Calculations on copper indium ditelluride (I-42d, no. 122) with vdW-DF3-opt2 yield a unit cell dimension a of 6.240 angstrom and a unit-cell edge length c of 12.525 angstrom. Experiment gives it a = 6.179, c = 12.365 Å (chalcopyrite, 298 K).

With vdW-DF2, we obtain for Fe3Al2Si4 (Cmcm, no. 63) a unit cell dimension a of 3.689 angstrom, a lattice constant b of 12.475 angstrom and a unit-cell edge length c of 10.312 angstrom. Experiment gives Fe3Al2Si4 (Cmcm) a = 3.669, b = 12.385, c = 10.147 Å (293 K, diffraction, on the paper's own axes).

With revPBE, we obtain for potassium vanadium trioxide (Pbcm, no. 57) a unit cell dimension a of 5.533 angstrom, a lattice constant b of 11.401 angstrom and a unit-cell edge length c of 5.812 angstrom. In experiments on it, a = 5.176, b = 10.794, c = 5.68 Å (diffraction, on the paper's own axes).

Calculations on scheelite-type europium(II) tungstate with PBE yield a unit cell dimension a of 5.426 angstrom and a unit-cell edge length c of 11.894 angstrom. Experiment gives EuWO4 (I41/a) a = 5.411, c = 11.936 Å (scheelite type).

With RPBE, we obtain for cadmium(II) chloride (R-3m, no. 166) (remark: it relaxed far from the starting structure) a unit cell dimension a of 3.985 angstrom and a unit-cell edge length c of 21.679 angstrom. In the lab, CdCl2 (R-3m) shows a = 3.854 Å (CdCl2 type).

With BLYP, we obtain for bismuth copper selenium oxide (P4/nmm, no. 129) a unit cell dimension a of 4.023 angstrom and a unit-cell edge length c of 9.449 angstrom. As measured, it has a = 3.921, c = 8.913 Å (ZrCuSiAs-type tetragonal, powder, XRD refinement).

Calculations on Cs4Ge(P2Se6)2 (Pca21, no. 29) with r²SCAN+D4 yield a unit cell dimension a of 14.463 angstrom, a lattice constant b of 7.648 angstrom and a unit-cell edge length c of 24.776 angstrom. In the lab, it shows a = 14.327, b = 7.62, c = 24.63 Å (293 K, diffraction, on the paper's own axes).

With HSE06+D3, we obtain for Ba4B11O20F (Cmc21, no. 36) a unit cell dimension a of 18.736 angstrom, a lattice constant b of 10.629 angstrom and a unit-cell edge length c of 8.570 angstrom. In the lab, Ba4B11O20F (Cmc21) shows a = 18.811, b = 10.715, c = 8.603 Å (296 K, diffraction, on the paper's own axes).